Simulation summary

Formula, Symmetry, System, experiment, Functional, Remark, Volume [Å³ per atom]
γ-Li₃VO₄, -, -3% [001] uniaxial strain, unstrained Li3VO4 (Pmn21): volume 10.65 Å³/atom (diffraction), PBEsol, -, 11
hexagonal Rb₄PCl, P6̄m2, -, -, PBEsol, -, 35
orthorhombic MgCoO₂, Pmmm, +2% biaxial strain parallel to (100), -, rigid-ion Morse (force field), -, 10
monoclinic SnWO₅, Pm, -, -, PET-OMat-S (machine-learned potential), -, 14
La2YLuO6, P3m1, -2% biaxial strain in the (0001) plane, -, SevenNet-l3i5 (machine-learned potential), -, 15
zinc-blende CdTe, -, -1.5% biaxial strain parallel to (001), unstrained CdTe (F-43m): volume 34.01 Å³/atom (diffraction), r²SCAN+D3(BJ), -, 34
cubic PdAu₇, Fm3̄m, -, -, EAM (force field), -, 17
β-SrSi2, I41/amd, -, volume 22.63 Å³/atom (diffraction), r2SCAN, -, 23
G-phase Ti₆Ni₇Al₁₆, -, -, -, PBE, -, 14
monoclinic AuCr₂GaO₄, C2/m, +1% biaxial strain parallel to (001), -, SevenNet-0 (machine-learned potential), not the ground state, 12
trigonal CrNbMo₂C₂, P3m1, -, -, PET-OMat-S (machine-learned potential), -, 12
tetragonal ordered Ba₀.₅Sr₀.₅TiO₃, P4/mmm, +1.5% biaxial strain parallel to (001), -, CHGNet 0.3.0+D3(BJ) (machine-learned potential), -, 13
monoclinic PdPtTe₂Se₂, P2/m, -, -, PET-OMat-S (machine-learned potential), -, 24
cubic LiCuIn₂, F4̄3m, -, -, revPBE, -, 20
monoclinic Ga₂Al₂GeO₈, C2/m, +1% [010] uniaxial strain, -, PBEsol, -, 10
cubic YBO₃, Pm3̄m, -, YBO3 (Cmcm): volume 10.89 Å³/atom (diffraction), r2SCAN, -, 8
orthorhombic NaFeF₃, Cmcm, -, "volume 11.95 Å³/atom (300 K, diffraction)", MACE-MPA-0 (machine-learned potential), -, 13
hexagonal HfV₄C₃, P6₃/mmc, 7.5 GPa, -, r2SCAN, -, 11
rutile NiF₂, -, -, volume 11.11 Å³/atom (diffraction), PET-OMat-S (machine-learned potential), -, 12
orthorhombic ordered Ge₀.₅Si₀.₅O₂, Cmmm, -, -, PW91+U, -, 9
trigonal Nb₂C, P3̄m1, +1.6% biaxial strain parallel to (0001), -, PBE, -, 14
trigonal NbSiC₂, P3m1, -, -, PET-MAD-S 1.6 (machine-learned potential), -, 12
Ti₂CSn MAX phase, -, -, -, PET-OMAD-S (machine-learned potential), -, 15
hexagonal AlI₃O₉, P6₃, -, -, LDA, -, 13